{"compound": "MgTi2Te4", "space_group": "C2/m, #12", "method": "r2SCAN meta-GGA", "magnetic moment [μ_B/atom]": 0.3}
{"compound": "CdAl4O7", "space_group": "C2/c, #15", "method": "r2SCAN meta-GGA", "magnetic moment [μ_B/atom]": 0.0}
{"compound": "lisiguangite (BiCuPtS3)", "method": "r2SCAN meta-GGA", "magnetic moment [μ_B/atom]": 0.0}
{"compound": "samarium mononitride (SmN)", "space_group": "Fm-3m, #225", "method": "r2SCAN meta-GGA", "remark": "4f moments left out", "magnetic moment [μ_B/atom]": 0.0, "lab value": "net moment 0.0175 μB/atom (roughly, with spin and orbital parts nearly cancelling)"}
{"compound": "DyCu4In", "space_group": "F-43m, #216", "method": "r2SCAN meta-GGA", "remark": "4f moments left out", "magnetic moment [μ_B/atom]": 0.0}
{"compound": "NaVO2F2", "space_group": "P2/c, #13", "method": "r2SCAN meta-GGA", "magnetic moment [μ_B/atom]": 0.0}
{"compound": "ScRh6P4", "space_group": "P-6", "method": "r²SCAN+rVV10", "magnetic moment [μ_B/atom]": 0.0}
{"compound": "AgPS3", "space_group": "C2/m", "method": "r2SCAN meta-GGA", "magnetic moment [μ_B/atom]": 0.0}